Computed values

When the neutral F interstitial in ordered Mg₀.₂₅Cd₀.₇₅Se₀.₂₅Te₀.₇₅ [No. 156] (32-atom cell, from the pure elements) is calculated with r2SCAN+SOC (remark: doubtful: it includes the strain energy of another functional's geometry), the formation energy is -2.93 eV. We ran r2SCAN-L on a Mg dopant on a Zr site in monoclinic ZrO₂ (1 in 8) and found that its net spin moment of the cell is 2 μB and its largest spin moment on one atom is 0.607 μB. We ran HISS on neutral Pt on the Sn site (site 2 of 2) in Sn₄PtS₁₀ [No. 164] (45-atom cell) and found that its calculated widest gap near the Fermi level is 1.951 eV and its calculated gap between filled and empty levels is 1.951 eV. When the (112̄0) BeHgS₂ surface [No. 160] (3.7 Å film) is calculated with r2SCAN+D4, the ionization energy is 6.53 eV. When Ga4Al2N3P3 [P2] is calculated with HSE, the calculated widest gap near the Fermi level is 0.352 eV and the calculated gap between filled and empty levels is 0.352 eV. When the (112̄0) CsMgTlCl₆ surface [No. 149] (13.3 Å film) is calculated with HISS+SOC, the ionization energy is 8.57 eV. When the (100) surface of SrPd2InSi [P4/nmm] (4.3 Å film) is calculated with r2SCAN+SOC (remark: doubtful), the density of states within about 0.2 eV of the Fermi level is 0.369 states/eV per atom. We ran BEEF-vdW on a neutral native Mg interstitial in MgLa₅Sc₂ [No. 107] (32-atom cell, from the pure elements) (remark: doubtful: it includes the strain energy of another functional's geometry) and found that its formation energy is 1.59 eV. When the (1 1 0) CaIr₂Sn₂ surface [No. 129] (4.4 Å film) is calculated with GGA-PBEsol, the surface energy is 0.95 J/m². We ran GGA-PBEsol on the (110) surface of MgHfIr2 [Fm-3m] (8.9 Å film) (remark: doubtful) and found that its density of states within about 0.2 eV of the Fermi level is 0.409 states/eV per atom. When the (1 0 0) TiTaCu surface [No. 129] (9.5 Å film) is calculated with optB88-vdW, the work function is 3.80 eV. We ran GGA-PBEsol on the (1 0 0) ThOsSi₃ surface [No. 107] (10.5 Å film) and found that its surface energy is 1.72 J/m². When TiCu₃S₄ [No. 121] is calculated with GGA-PBEsol, the density of states within about 0.4 eV of the Fermi level is 0.707 states/eV per atom. When Y₂IrNi [No. 11] is calculated with GGA-PBEsol, the lattice constant a is 5.545 Å, the lattice constant b is 4.060 Å, the lattice constant c is 7.642 Å, the density is 8.819 g/cm³, the mean distance to the nearest neighbour is 2.703 Å and the β of the conventional cell is 110.2 °. When a vanadium dopant on a S site in PdSO₄ [No. 15] (1 in 8) is calculated with GGA-PBEsol, the lattice constant a is 7.477 Å, the lattice constant b is 6.249 Å, the lattice constant c is 7.662 Å, the mean distance from the doped site to its 4 nearest neighbours is 1.718 Å and the change in volume per atom is 1.554 %. When the (110) surface of SnGe2 [Imma] (9.9 Å film, hydrogen-capped) is calculated with HSE, the electron affinity is 3.33 eV. We ran SG4 on a neutral native Sr interstitial in Sr₂Cu₄ZnSi₃ [No. 115] (30-atom cell, from the pure elements) (remark: doubtful: it includes the strain energy of another functional's geometry) and found that its formation energy is 3.73 eV. We ran r²SCAN on Pt12PdIn3 [P4/mmm] and found that its density of states within about 0.4 eV of the Fermi level is 0.789 states/eV per atom. Experiment gives undoped CaMoO4 (I41/a) a band gap of 3.87 eV (powder, optical band gap). We ran HSE on an Ir dopant on a Ca site in powellite (CaMoO₄) (1 in 8) and found that its calculated widest gap near the Fermi level is 2.487 eV, its calculated gap between filled and empty levels is 2.487 eV, its net spin moment of the cell is 3 μB and its largest spin moment on one atom is 2.301 μB. When Eu2Co3RuSi4 [C222] is calculated with GGA-PBEsol, the volume is 15.3 Å³ per atom. When neutral Al on the Sc site in ScAuAl [No. 190] (36-atom cell) is calculated with GGA-PBEsol, the mean outward shift of the defect site's first shell of neighbours is -0.043 Å and the largest shift of a host atom is 0.119 Å. When the (100) surface of NpAsS [P4/nmm] (7.6 Å film) is calculated with SOGGA, the density of states within about 0.2 eV of the Fermi level is 2.008 states/eV per atom, the spin polarisation near the Fermi level is 86.45 % and the largest spin moment on one atom is 3.784 μB. When the (010) surface of BaMgF4 [Cmcm] (14.4 Å film) is calculated with r2SCAN+SOC, the ionization energy is 8.72 eV. We ran vdW-DF on Cu substituting for Zn in MgHg2Zn2Se5 [I-4m2] (1 in 10) (remark: doubtful: it includes the strain energy of another functional's geometry) and found that its substitution energy is 1.76 eV.